Computed values

DFT (PBEsol) run on HfTiS4 (Pc, #7) finished: formation energy = -1.34 eV/atom
HSE06 hybrid DFT run on Zn2SSe (P3m1, #156), pressure: 1 GPa finished: calculated band gap = 2.79 eV
HSE06 hybrid DFT run on LuYO3 (P3m1, #156), keeping the LaYO3 lattice finished: calculated band gap = 4.87 eV
DFT (PBEsol) run on CeZr (R-3m), +1.5% biaxial strain in the (0001) plane, other dimensions held finished: density of states within about 0.2 eV of the Fermi level = 2.515 states/eV per atom, mean Fermi velocity = 2.582 10⁵ m/s, energy relative to the unstrained cell = 4.489 meV/atom, mean in-plane stress, positive in tension = 2.179 GPa
MACE-MPA-0 (machine-learned potential) run on ZrGeO4 (P321), at 0.5 GPa finished: volume = 22.1 Å³/atom [experiment: ZrGeO4 (I41/a) at ambient pressure: volume = 10.41 Å³/atom (diffraction)]
r2SCAN meta-GGA run on GeBi2Te4, sheet, -0.5% biaxial strain in its plane finished: calculated band gap = 0.74 eV
SevenNet-l3i5 (machine-learned potential) run on ZrGeSiS6 (P2) finished: lowest optical phonon at the zone centre (negative if imaginary) = -63.80 cm⁻¹
vdW-DF-cx run on Au2CuIn3Sn6 (Cm, #8) finished: density of states within about 0.4 eV of the Fermi level = 0.430 states/eV per atom